Computed values

| Formula | Space group | Case | Method | Remark | Result | measured |
|---|---|---|---|---|---|---|
| C4H10F4GeS2 | P2_1/c | at 6 GPa | HISS | - | average electron effective mass 1.47 mₑ | - |
| In2Ga4Te3S3 | Cm | +4.5% shear strain between [010] and [001] | r2SCAN+D3(BJ) | - | energy relative to the unstrained structure 1.861 meV atom⁻¹; shear stress 0.490 GPa | - |
| Sr6FeCoC8 | P-1 | - | GGA-PBEsol | - | DOS near E_F (about ±0.4 eV) 0.393 states/eV per atom; spin polarisation near the Fermi level -26.67 %; max. atomic spin moment m_s 1.033 Bohr magnetons | - |
| LuCoGaO4 | Cm | at 6 GPa | HSE | - | V/N 12 A^3/atom | - |
| Ag2AsOF5 | Imm2 | -2% biaxial strain in the (001) plane | HSE | - | V/N 18 A^3/atom | - |
| Re2SSeTe2 | R3m | - | DFT-LDA | doubtful: it includes the strain energy of another functional's geometry | formation energy per atom 0.0 eV per atom | - |
| MgMnCu4Al2 | P4/mmm | on the lattice of MgMnCu4Zn2 | r²SCAN | - | total magnetic moment per atom 0.0 μB/atom | - |
| WMoRuNi | Pmm2 | - | PET-OMat-S (machine-learned potential) | without LO-TO splitting | highest optical phonon frequency at Γ 222 cm-1 | - |
| VCu | P4/mmm | - | SCAN | doubtful: it includes the strain energy of another functional's geometry | formation energy per atom 0.1 eV per atom | - |
| Hf2OsAl3 | P6_3/mmc | - | GGA-PBEsol | - | bulk modulus K 163 GPa | - |
| Li4ZrS4 | I-42m | - | SevenNet-0 (machine-learned potential) | without LO-TO splitting | highest optical phonon frequency at Γ 435 cm-1 | - |
| SrCdCu4O6 | Pmm2 | - | GGA-PBEsol | - | V/N 12 A^3/atom | - |
| Cu4In3Sn3 | P3m1 | - | GGA-PBEsol | - | reflectivity R(λ = 589 nm) 80.72 %; real refractive index (589 nm) 2.015; extinction coefficient at 589 nm 5.721; real refractive index (193 nm) 0.595; extinction coefficient at 193 nm 1.961 | - |
| zirconium molybdate | P-3m1 | +2% uniaxial strain along [1-100] | HSE06+D3 | - | V/N 16 A^3/atom | unstrained ZrMo2O8 (C2/c): volume = 13.00 Å³/atom (diffraction) |
| NbSnS3Se | Pm | - | r2SCAN+rVV10 | - | V/N 23 A^3/atom | - |
| TaNbCo4Mo2 | P-4m2 | - | r²SCAN | doubtful: a missing or small moment may come from starting with too little spin, or none | DOS near E_F (about ±0.2 eV) 1.277 states/eV per atom | - |
| Pb3Sb2O8 | C2/m | +1.5% biaxial strain in the (001) plane | DFT-LDA | - | average electron effective mass 0.36 mₑ | - |
| InBPSb | P222_1 | - | optPBE-vdW | doubtful: it relaxed to a cell whose proportions differ from the given one's by over 8%; without LO-TO splitting | highest optical phonon frequency at Γ 714 cm-1 | - |
| Tl2SeCl4Br2 | I4/mmm | -3% biaxial strain in the (001) plane | SCAN | - | average electron effective mass 0.58 mₑ | - |
| Fe3Pt4In | Pmmm | on the lattice of Fe3Pt4Al | GGA-PBEsol | - | DOS near E_F (about ±0.2 eV) 0.638 states/eV per atom; spin polarisation near the Fermi level -42.56 %; max. atomic spin moment m_s 2.856 Bohr magnetons; MCA energy (positive for easy-axis anisotropy) -0.376 meV atom⁻¹; magnetocrystalline anisotropy energy per unit volume (positive values favor an easy axis) -4.431 MJ/m³; orbital magnetic moment of the most magnetic element 0.066 Bohr magnetons | - |
| TiCu2Al | Fm-3m | -1.2% biaxial strain in the (111) plane | EAM (force field) | - | V/N 14 A^3/atom | unstrained TiCu2Al (Fm-3m): volume = 13.66 Å³/atom (diffraction) |
| SnP4S7 | P-3m1 | - | rev-vdW-DF2 | - | V/N 19 A^3/atom | - |
| C6H5ClN2 | P-1 | at 6 GPa | rVV10 | - | V/N 9 A^3/atom | C6H5ClN2 (P-1) at ambient pressure: volume = 12.61 Å³/atom (123 K, diffraction) |
| MnPd6In | Cmcm | - | GGA-PBEsol | - | total magnetic moment per atom 0.6 μB/atom | - |
| tricalcium aluminate | I4/mmm | - | mBEEF | - | theoretical E_g 3.5 eV | - |
| BaCaMg4Sb4 | Cmmm | - | DFT-LDA | doubtful: it includes the strain energy of another functional's geometry | formation energy per atom -0.7 eV per atom | - |
| Mg3Pt4Ga | P4/mmm | - | MACE-MPA-0 (machine-learned potential) | - | V/N 16 A^3/atom | - |
| K2NaGeOF5 | I4mm | - | HSE | - | V/N 14 A^3/atom | - |
| TaCo2Al3 | P4/mmm | - | SCAN | - | DOS near E_F (about ±0.2 eV) 0.450 states/eV per atom | - |
| Sn4Pb2STe5 | P3m1 | -1.5% uniaxial strain along [11-20] | mBEEF | - | V/N 32 A^3/atom | - |
| C8H6S2 | P2_1/c | -1.5% uniaxial strain along [001] | PBEsol+D3(BJ) | - | m_h* (harmonic average over directions) 5.458 mₑ | - |
| Ag2AuAl | P4/mmm | - | AM05 | without LO-TO splitting | highest optical phonon frequency at Γ 264 cm-1 | - |